DFT results

We ran vdW-DF on ordered Cd0.25Mg0.25Zn0.5Se0.5S0.5 [Cmm2] (1/1 superlattice) and found that its directionally averaged hole effective mass (harmonic mean) is 0.391 m₀.

When ordered Mg0.5Zn0.25Cd0.25O [P-4m2] (1/1 superlattice) is calculated with PBEsol (remark: doubtful), the directionally averaged hole effective mass (harmonic mean) is 0.696 m₀.

We ran mBJ on SrTiO3 [P4mm] (remark: doubtful) and found that its directionally averaged hole effective mass (harmonic mean) is 1.401 m₀.

We ran PBEsol on lead zirconium oxide [P4mm] and found that its directionally averaged hole effective mass (harmonic mean) is 0.564 m₀.

We ran PBEsol on InAlAsP [Pmm2] and found that its directionally averaged hole effective mass (harmonic mean) is 0.177 m₀.

We ran r²SCAN on ZrSnS3Te [P2_1] (4/4 superlattice) (remark: doubtful) and found that its directionally averaged hole effective mass (harmonic mean) is 4.099 m₀.

When KLaTi2O6 [Pmm2] is calculated with PBE (remark: doubtful), the directionally averaged hole effective mass (harmonic mean) is 1.400 m₀.

When Mg3AsP [P3m1] (1/1 superlattice) is calculated with WC, the directionally averaged hole effective mass (harmonic mean) is 0.234 m₀.

When ordered Cd0.25Mg0.75Se [Cm] is calculated with TPSS, the directionally averaged hole effective mass (harmonic mean) is 0.483 m₀.

When H2CaCdO2Cl2 [P3m1] (1/1 superlattice) is calculated with PBEsol (remark: doubtful), the directionally averaged hole effective mass (harmonic mean) is 1.722 m₀.

We ran PBEsol on Sc2AlGaO6 [R3] (remark: doubtful) and found that its directionally averaged hole effective mass (harmonic mean) is 2.598 m₀.

We ran PBEsol on ordered AgTa0.5Nb0.5O3 [R32] (2/2 superlattice) and found that its directionally averaged hole effective mass (harmonic mean) is 1.641 m₀.

When SnMgSiGeN4 [Pm] (2 + 2 superlattice) is calculated with PBEsol (remark: doubtful), the directionally averaged hole effective mass (harmonic mean) is 0.972 m₀.

When PdPtAs4 [C2] (2/2 superlattice) is calculated with PBE, the directionally averaged hole effective mass (harmonic mean) is 0.752 m₀.

We ran LDA on ordered CuIn0.5Ga0.5O2 [P-6m2] (2/2 superlattice) (remark: doubtful) and found that its directionally averaged hole effective mass (harmonic mean) is 1.705 m₀.

We ran PBEsol on AlInGaP3 [Pm] (1/1 superlattice) and found that its directionally averaged hole effective mass (harmonic mean) is 0.236 m₀.

We ran PBEsol on SnPtSe2S2 [Cm] (1 + 1 superlattice) (remark: doubtful) and found that its directionally averaged hole effective mass (harmonic mean) is 0.427 m₀.

When Cd2MgZnS2Se2 [P3m1] (1 + 1 superlattice) is calculated with LDA, the directionally averaged hole effective mass (harmonic mean) is 0.311 m₀.

When RbSnBr3 [Pm-3m] is calculated with r²SCAN, the directionally averaged hole effective mass (harmonic mean) is 0.067 m₀.

When NaAgCl2 [P4/mmm] (3/3 superlattice) is calculated with PBEsol, the directionally averaged hole effective mass (harmonic mean) is 0.751 m₀.

We ran r²SCAN on Rb2Li2SeS [P21/m] (2 + 2 superlattice) and found that its directionally averaged hole effective mass (harmonic mean) is 1.113 m₀.

We ran PBE+D3(BJ) on ordered W0.5Mo0.5STe0.5Se0.5 [P3m1] (1/1 superlattice) and found that its directionally averaged hole effective mass (harmonic mean) is 0.869 m₀.

We ran r²SCAN on CaMg2Bi2 [P-3m1] and found that its directionally averaged hole effective mass (harmonic mean) is 0.148 m₀. As measured, CaMg2Bi2 (P-3m1) has a hole mass of 0.46 m_e (single crystal, density-of-states mass from room-temperature Seebeck and Hall data).

We ran LDA on LiScSeS [P-6m2] (1/1 superlattice) and found that its directionally averaged hole effective mass (harmonic mean) is 0.635 m₀.

When YScO3 [P63/mmc] is calculated with PBE (remark: doubtful), the directionally averaged hole effective mass (harmonic mean) is 1.411 m₀.

We ran GLLB-SC on Pb2Sn2SeSTe2 [Pm] (1 + 1 superlattice) (remark: doubtful) and found that its directionally averaged hole effective mass (harmonic mean) is 0.123 m₀.

We ran PBEsol on hexagonal caesium cadmium bromide (remark: doubtful) and found that its directionally averaged hole effective mass (harmonic mean) is 0.921 m₀.

When cubic perovskite strontium zirconium oxide is calculated with PBE (remark: doubtful), the directionally averaged hole effective mass (harmonic mean) is 1.242 m₀.

When ordered LaTeBr0.5Cl0.5 [P2_1/c] (2/2 superlattice) is calculated with PBE, the directionally averaged hole effective mass (harmonic mean) is 0.554 m₀.

When ordered AlSb0.5As0.5 [P-4m2] (1/1 superlattice) is calculated with r²SCAN, the directionally averaged hole effective mass (harmonic mean) is 0.223 m₀, the polycrystalline shear modulus in the Voigt-Reuss-Hill approximation is 37.82 GPa and the Young's modulus (Voigt–Reuss–Hill average) is 94.91 GPa.

When cristobalite-like GeSe2 [I-42d] is calculated with PBEsol, the directionally averaged hole effective mass (harmonic mean) is 0.381 m₀.

When AlGaAsP [Pmm2] (2 + 2 superlattice) is calculated with r²SCAN, the directionally averaged hole effective mass (harmonic mean) is 0.246 m₀.